Calculated properties

Q: What does r2SCAN+rVV10 give for trigonal Ge2S5Sb2 (P-3m1, #164)?
A: The shear modulus is 28 GPa and the Young's modulus is 69 GPa.

Task: estimate the r²SCAN result for Ce4Sb3 (I-43d) (remark: the magnetic order is undecided).
Answer: largest atomic moment 1.33 μB, magnetisation 0.36 T and size of the spin polarisation at Fermi level 81 %
Experimentally, Ce4Sb3 (I-43d) has an ordered moment of 1.24 μB (for Ce, roughly, at 2 K, by neutron diffraction).